DFT results

| Formula | Space group | System | Functional | Calculated bandgap [eV] | lab value |
|---|---|---|---|---|---|
| orthorhombic Na₃AlCSe | Ima2 | -2% biaxial strain in the (001) plane | WC | 0.6 | - |
| Mn2CoNi | Pmmm | -0.5% biaxial strain in the (001) plane | DFT-PBEsol | 0.0 | - |
| orthorhombic WRu₄Ir | Amm2 | -3.6% uniaxial strain along [100], other dimensions held | DFT-PBE | 0.0 | - |
| trigonal FeNi₅ | P-3m1 | at 2 GPa | WC | 0.0 | - |
| tetragonal ordered In₀.₂₅Ga₀.₂₅Al₀.₅N | P-42m | - | hybrid DFT (HSE06) | 3.0 | - |
| tetragonal ordered Mg₀.₂₅Zn₀.₇₅O | I-42m | -0.75% biaxial strain in the (001) plane | HSE06@PBE | 3.0 | Mg0.25Zn0.75O (alloy, P63mc): band gap 3.83 eV (film, optical absorption) |
| cubic Mg₂C | Fm-3m | - | PBE0@PBE | 2.0 | - |
| trigonal GeSi₃C₃Sn | P3m1 | +1.6% uniaxial strain along [11-20] | PBE+D3(BJ) | 0.0 | - |